We ran r2SCAN meta-GGA on the yttrium tantalum germanide Y$_{2}$Ta$_{3}$Ge$_{4}$ (space group P2$_{1}$/c) and found that its magnetic moment is 0.00 Bohr magnetons per atom.
When NbP$_{5}$Si$_{2}$Zr (space group R3m) is calculated with r2SCAN+D4, the density is 3.78 g/cm^3 and the Fermi-level density of states is 0.447 per eV per atom.
We ran r2SCAN meta-GGA on the hafnium niobium carbide HfNbC$_{2}$ (space group R$\bar{3}$m) and found that its majority-minus-minority spin polarisation of the current is 0.00 %, its ħω_p (minimum over directions) is 5.75 eV, its plasma frequency maximized over polarization directions is 6.03 eV, its resistivity–mean free path product is 10.6 10⁻¹⁶ Ω m², its (ρλ)_min (best transport axis) is 9.8 10⁻¹⁶ Ω m² and its ρ$_{0λ}$ along the worst transport axis is 11.0 10⁻¹⁶ Ω m².
We ran r2SCAN+rVV10 on CdGaInP$_{4}$Sn (space group I$\bar{4}$) (temperature: 300) and found that its lattice thermal conductivity κ$_{L}$ in the c direction at 300 K from the phonon BTE with the r2SCAN functional is 23.46 W m-1 K-1.
We ran AMSET without the carriers' screening of phonons (r2SCAN's bands fitted to HSE06's, with spin-orbit coupling) on the magnesium antimonide MgSb$_{2}$ (space group I4$_{1}$22) (temperature: 300, bands: hse06, carriers: holes, doping: 19) and found that its AMSET-calculated hole mobility μ$_{h}$ at 300 K is 217 cm²/Vs, its second-best-axis μ$_{p}$ at 300 K computed with AMSET is 223 cm²/Vs, its ratio of POP to total scattering rate for holes in the pristine crystal at T = 300 K is 93 %, its 1/τ$_{POP}$ (holes, pure crystal, 300 K) is 22.7 per ps, its AMSET-calculated mobility at 300 K for a hole concentration of 10¹⁹ cm⁻³ is 143 cm²/Vs and its p-type conductivity at p = 10¹⁹ cm⁻³ and 300 K (AMSET) is 229 S/cm.
When intermetallic PdSn$_{4}$ (space group Ccce) is calculated with r2SCAN meta-GGA, the G is 26 GPa and the tensile modulus is 68 GPa.
When F$_{5}$KNaNbO (space group Pna2$_{1}$) is calculated with r2SCAN, for one domain at 0 K, the absolute value of the piezoelectric charge constant d$_{33}$ along the c axis is 1.2 pC/N.
We ran r2SCAN meta-GGA on a (001)-oriented surface of barium ruthenium germanide BaRuGe$_{3}$ (space group I4mm) and found that its surface energy σ is 0.92 J/m2.
When lanthanum strontium aluminate (space group P2$_{1}$/c) is calculated with HSE06 hybrid DFT, the magnetic moment is 0.00 Bohr magnetons per atom.
When CrMgN$_{8}$Sc$_{3}$Zr$_{3}$ (space group Pmmm) is calculated with r2SCAN meta-GGA, the magnetic moment is 0.00 Bohr magnetons per atom.
We ran G₀W₀@r2SCAN on the zirconium sulfide Zr$_{5}$S$_{8}$ (space group R$\bar{3}$m) and found that its G0W0 band narrowing at the Fermi level (r2SCAN starting point) is -1 %, its occupied band width W$_{occ}$ (G0W0 starting from r²SCAN) is 1.55 eV and its G0W0 quasiparticle weight at the Fermi level (r2SCAN starting point) is 0.68.
We ran HSE06+D3 on KO2 (space group C2/c) and found that its heat of formation is -0.93 eV/atom. When KO2 (I4/mmm) is measured, the formation enthalpy is -285 kJ/mol (298 K, Kubaschewski thermochemical tables).
When AgGaSTe (space group Cc) (temperature: 900, bands: hse06, carriers: electrons, doping: 19) is calculated with strained cells' stresses (r2SCAN), the longitudinal elastic modulus (AMSET input) is 80 GPa.
We ran r2SCAN meta-GGA on the strontium calcium oxide Sr$_{5}$CaO$_{6}$ (space group C2/m) and found that its magnetic moment is 0.00 Bohr magnetons per atom.
When intermetallic Pt$_{2}$Ag (space group P6$_{3}$/mmc) is calculated with r2SCAN meta-GGA, the heat of formation is -0.02 eV/atom.
We ran r2SCAN meta-GGA on KBaNb2O6 (110) (space group #225) and found that its work function φ is 3.33 eV.
We ran r2SCAN meta-GGA on the (11-2) surface of Ba3Ca2Ge2N6 (space group C2/m) and found that its ionization energy is 2.44 eV.
We ran DFT (PBEsol) on the (112) surface of Zr2Ir2GeTe (space group P-4m2) and found that its surface energy σ is 1.76 J/m2.
When the holmium scandium ruthenium boride HoScRu$_{2}$B$_{4}$ (space group Pmn2$_{1}$) is calculated with anisotropic Eliashberg theory in r2SCAN, the anisotropic Eliashberg T$_{c}$ (r2SCAN) is 19.5 K.
We ran Boltzmann transport at a constant relaxation time (r2SCAN's bands fitted to HSE06's, with spin-orbit coupling) on AsGaSi$_{2}$ (space group R3m) and found that its power factor S²σ at optimal electron doping at 300 K for a relaxation time of 10 fs is 16.3 μW/(cm K²), its (S²σ)_max for electron doping along the highest-PF axis (CRTA, τ = 10 fs, T = 300 K) is 24.4 μW/(cm K²), its (S²σ)_max for hole doping (CRTA, τ = 10 fs, T = 300 K) is 2.0 μW/(cm K²), its doping-optimized p-type power factor along the most favorable axis at 300 K for a 10 fs scattering time is 2.5 μW/(cm K²), its conductivity effective mass at an electron concentration of 10²⁰ cm⁻³ and 300 K is 0.36 m0 and its n-type Seebeck coefficient S (CRTA, n = 10²⁰ cm⁻³, T = 300 K) is -142 μV K⁻¹.
When K2BiNi3O8 (space group P-1) (temperature: 300) is calculated with Boltzmann equation in PET-OMat, on a structure that the potential relaxed and DFT didn't, the average phonon thermal conductivity at 300 K from Boltzmann transport with an ML potential is 1.70 W m-1 K-1, the Tr(κ$_{L}$)/3 of the isotope-pure crystal at 300 K from the phonon Boltzmann equation with an ML interatomic potential is 1.71 W m-1 K-1, the mean relative phonon linewidth at 300 K (BTE, machine-learning potential) is 3.10 %, the relative coherence contribution to the lattice thermal conductivity at 300 K (BTE, machine-learned potential) is 21.49 %, the 4-phonon scattering normalised by total scattering for heat-transporting modes at 300 K (phonon Boltzmann equation, MLFF) is 7.9 % and the MFP below which phonons contribute 50% of κ$_{lat}$ at 300 K (ML potential, BTE) is 12.4 nm.
When Zr2CS MAX phase (space group P63/mmc) is calculated with r2SCAN meta-GGA, the heat of formation is -1.55 eV/atom.
We ran an optimally tuned hybrid with spin-orbit coupling on bixbyite In2O3 (space group Ia-3) and found that its theoretical band-gap energy is 3.12 eV. In the lab, it shows a band gap of 2.93 eV (bixbyite).
When AsGeTe (space group Pnna) is calculated with r2SCAN meta-GGA, the magnetic moment is 0.00 Bohr magnetons per atom.